Zr₇Mg₂O₁₆ [P1̄, no. 2] (temperature: 300) was studied in Boltzmann equation in PET-MAD, on a structure that the potential relaxed and DFT didn't, where its coherence (tunnelling) conductivity normalised to total κL at 300 K (BTE, MLIP force constants) equals 47.52 %, its four-phonon scattering fraction for heat-carrying phonons at 300 K (BTE, MLIP) equals 5.8 %, its phonon MFP at 50% of cumulative κL at 300 K from the Boltzmann transport equation with an MLIP equals 8.7 nm, its κph(300 K) along a from Boltzmann transport with a machine-learned force field equals 2.06 W/(m·K), its lattice thermal conductivity κb at 300 K from BTE calculations with an ML potential equals 2.20 W/(m·K) and its MLIP-based BTE lattice thermal conductivity along c at 300 K equals 2.29 W/(m·K).
The (20-21) surface of Re2C [P63/mmc] was studied in DFT (r2SCAN), where its work function Φ equals 5.06 eV.
Ni₃Hf₇ [P6₃mc, no. 186] was studied in DFT (r2SCAN), where its Ep,mid/Ep,max of the three principal plasma energies equals 1, its flat-surface absorptance averaged over the solar spectrum equals 42 %, its daylight transmittance at a film thickness of 10 nm equals 23 %, its negative of the ratio of the real to the imaginary part of the permittivity at 300 nm equals 0.09, its spectral reflectance at 300 nm equals 46 % and its reflectance difference between polarizations at 300 nm equals 2 points.
perovskite GaYO₃ was studied in DFT (r2SCAN), where its bulk elastic modulus equals 201 GPa.
strontianite (SrCO3) [Pnma] was studied in DFT (r2SCAN), where its κ_lat along the a axis at 300 K from the phonon Boltzmann equation in r2SCAN equals 3.50 W/(m·K), its r2SCAN lattice thermal conductivity κL in the b direction at 300 K from the phonon Boltzmann equation equals 3.53 W/(m·K), its lattice thermal conductivity κL in the c direction at 300 K from the phonon BTE with the r2SCAN functional equals 3.49 W/(m·K), its phonon mean free path at 50% cumulative lattice thermal conductivity at 300 K (BTE, r2SCAN) equals 12.6 nm, its isotope-pure κph at T = 300 K, averaged over directions (BTE, r2SCAN) equals 3.56 W/(m·K) and its 4ph scattering rate Γ_4ph normalised by the total rate for heat-carrying modes at 300 K (BTE with r2SCAN force constants) equals 14.0 %. When SrCO3 (Pnma) is measured, the thermal conductivity is 1.34 W/(m K) (polycrystal, 99% dense, 304 K, steady state).
Within hybrid DFT (HSE06), CuGe₂P₃ [Imm2, no. 44] is found to have a formation enthalpy of -0.13 eV per atom.
Within a photodiode's simulation (drift-diffusion, with G0W0's gap, HSE06's carriers and r2SCAN's spectrum), Bi₆Mg₅CaBa₃ [P31m, no. 157] (wavelength: 980, thickness: 1000, diameter: 20, bias: 1, gap: G0W0, bands: hse06) is found to have a photodiode cut-off frequency of 14.95 GHz, a QE at 980 nm of 87 %, a bandwidth-efficiency product of 13.01 GHz and a saturation photocurrent density of 1853.7 A/cm².
Mo₂FeBa₃O₉ [P4/mmm, no. 123] (wavelength: 555, thickness: 200) was studied in DFT (r2SCAN), where its lowest plasma energy Ep over electric-field directions equals 0.37 eV, its Ep,mid/Ep,max of the three principal plasma energies equals 1, its transparency bandwidth above the lowest plasmon energy equals 0.88 eV, its spectral reflectance at 555 nm equals 7 %, its negative of the ratio of the real to the imaginary part of the permittivity at 555 nm equals 0.00 and its L* value equals 32.